Simulation summary

Task: estimate the MACE-MPA-0 (machine-learned potential) result for TiSiO4 (I-4, #82).
Answer: formation energy per atom -3.05 eV/atom

Q: What does DFT-PBE give for ScAlN2 (P-6m2)?
A: The calculated lowest direct bandgap is 1.660 eV.

Q: What does r2SCAN+rVV10 give for MoO3-II (P21/m) (+0.8% uniaxial strain along [010])?
A: The lowest zone-centre optic mode frequency (negative when imaginary) is 100.3 cm-1.

Q: What does LAK give for Sn4ZnTe5 (I4/mmm)?
A: The electronic density of states near the Fermi level (within about 0.2 eV) is 0.079 states/eV per atom.

Task: estimate the DFT-PBE result for Zr2Rh2BiSb (R3m, #160) (ε_[0001] = +0.5%, uniaxial).
Answer: strain energy 0.232 meV atom⁻¹ and uniaxial stress (tension positive) 0.734 GPa

Q: What does DFT-PBE give for tetragonal BaTiO3 (P4mm, #99)?
A: The relative energy E_rel (reference: Pm-3m structure) is -11.49 meV atom⁻¹.

Task: estimate the MACE-MPA-0 (machine-learned potential) result for InAgO (P4_222, #93).
Answer: lowest zone-centre optic mode frequency (negative when imaginary) -80.17 cm-1

Q: What does DFT-r2SCAN give for TaMnC (I-4m2, #119) (remark: not the ground state)?
A: The net magnetization is 0.83 μB/atom.

Q: What does DFT-PBEsol give for PdAgCu2 (P4/mmm) (-0.75% biaxial strain in the (001) plane)?
A: The unit cell dimension a is 3.904 angstrom, the lattice constant c is 3.530 angstrom, the density ρ is 10.54 g/cc, the average nearest-neighbor distance is 2.632 angstrom, the shortest bond length from Cu to its first coordination sphere is 2.632 angstrom and the first-shell Cu bond distance (max.) is 2.761 angstrom.

Q: What does PET-OMAD-S (machine-learned potential) give for Y2ScInN4 (R3m, #160)?
A: The second-order elastic constant C44 is 86.76 GPa, the VRH Poisson's ratio is 0.258, the longitudinal wave velocity of the polycrystalline aggregate is 6.999 km/s, the aggregate shear-wave velocity VS is 3.995 km/s and the θD^el is 561.5 K.

Task: estimate the DFT-r2SCAN result for TaGeSi (Cm, #8) (with the lattice vectors of WGeSi).
Answer: calculated band gap 0.00 eV
In the lab, unstrained TaGeSi (phase not stated) shows a band gap of 0 eV (metallic, no gap).

Task: estimate the SevenNet-0 (machine-learned potential) result for YAlN2 (P4/mmm, #123).
Answer: Voigt–Reuss–Hill shear modulus 99.35 GPa, isotropic Young's modulus in the Voigt–Reuss–Hill (VRH) scheme 255.1 GPa, second-order elastic constant C11 319.7 GPa, second-order elastic constant C12 114.1 GPa, second-order elastic constant C13 144.0 GPa and second-order elastic constant C33 331.7 GPa

Q: What does AM05 give for Ni4GeSn (P-6m2, #187) (under 2.5 GPa)?
A: The calculated band gap is 0.00 eV.

Q: What does TPSS give for SrFe2PbO6 (P4/mmm, #123)?
A: The electronic density of states near the Fermi level (within about 0.2 eV) is 0.242 states/eV per atom, the spin polarisation of the electronic states near the Fermi level is -22.70 % and the maximum site-projected spin moment is 2.774 μB.

Task: estimate the PBE+U result for Gd2AsP5 (C2/m, #12).
Answer: unit cell dimension a 11.00 angstrom, unit-cell edge length b 7.472 angstrom, lattice constant c 7.977 angstrom and angle β between the conventional lattice vectors a and c 104.2 °

Q: What does WC give for Al3As2Sb (P3m1, #156)?
A: The calculated band gap is 0.37 eV.

Task: estimate the HSE06@PBE result for CdZnTe2 (R3m, #160).
Answer: calculated lowest direct bandgap 1.445 eV

Q: What does DFT-PBEsol give for a sheet of CrNbTe4?
A: The net magnetization is 0.40 μB/atom.

Q: What does PBE+D3(BJ) give for PbCdO2 (Pmma)?
A: The cell volume per atom is 15.7 A^3/atom.

Q: What does DFT-PBE give for DyNi9In2 (P4/mbm, #127)?
A: The unit cell dimension a is 8.218 angstrom and the lattice constant c is 4.831 angstrom.
When it is measured, a = 8.2, c = 4.815 Å (YNi9In2 type).

Q: What does PET-MAD-S 1.6 (machine-learned potential) give for Ti4NbN5 (R-3m)?
A: The Voigt–Reuss–Hill shear modulus is 142.3 GPa, the isotropic Young's modulus in the Voigt–Reuss–Hill (VRH) scheme is 360.4 GPa, the second-order elastic constant C11 is 432.2 GPa, the second-order elastic constant C12 is 139.2 GPa, the second-order elastic constant C13 is 195.0 GPa and the second-order elastic constant C33 is 395.0 GPa.

Task: estimate the PET-MAD-S 1.6 (machine-learned potential) result for beta-CoGa (ε_[111] = +0.8%, uniaxial).
Answer: lowest zone-centre optic mode frequency (negative when imaginary) 233.3 cm-1

Task: estimate the PET-OMat-S (machine-learned potential) result for Fe3Co2Mn (P-3m1).
Answer: cell volume per atom 11.2 A^3/atom

Task: estimate the DFT (LDA) result for TiRu3O8 (C2/m) (-1% uniaxial strain along [001]).
Answer: electronic density of states near the Fermi level (within about 0.4 eV) 0.695 states/eV per atom, strain energy 0.319 meV atom⁻¹ and uniaxial stress (tension positive) -0.927 GPa

Task: estimate the DFT-PBEsol result for Fe2P (Fm-3m, #225).
Answer: net magnetization 0.66 μB/atom
Experiment gives Fe2P (hexagonal Fe2P type, P-62m) a saturation moment per atom of 0.9567 μB (magnetisation).

Task: estimate the DFT-PBEsol result for NaBiTi2O6 (R3) (-0.8% uniaxial strain along [0001]).
Answer: strain energy 0.385 meV atom⁻¹ and uniaxial stress (tension positive) -1.279 GPa

Task: estimate the RPBE result for SiSn (F-43m).
Answer: calculated band gap 0.61 eV

Q: What does mBJ give for RbLiTa2O6 (Amm2) (-1% biaxial strain in the (001) plane)?
A: The calculated band gap is 3.81 eV.

Q: What does RPBE give for NbCo2NiSi2 (Pmn2_1, #31) (with the lattice vectors of VCo2NiSi2)?
A: The electronic density of states near the Fermi level (within about 0.4 eV) is 0.698 states/eV per atom.

Q: What does DFT-r2SCAN give for CaCH2O3Cl (C2/m, #12) ((001)-plane biaxial strain: -1%)?
A: The unit cell dimension a is 9.708 angstrom, the unit-cell edge length b is 7.255 angstrom, the lattice constant c is 6.904 angstrom, the density ρ is 2.460 g/cc, the average nearest-neighbor distance is 1.408 angstrom and the shortest bond length from C to its first coordination sphere is 1.259 angstrom.
When CaCH2O3Cl (C2/m) is measured, b = 7.38 Å (single crystal, 297 K, single-crystal X-ray diffraction, on the paper's own axes).

Task: estimate the DFT-PBE result for Na2Te (Fm-3m) (+2.4% uniaxial strain along [111]) (remark: without LO-TO splitting).
Answer: top zone-centre optical mode 149 cm-1

Q: What does DFT (LDA) give for Ga7P6As (R3m)?
A: The lowest zone-centre optic mode frequency (negative when imaginary) is 44.46 cm-1.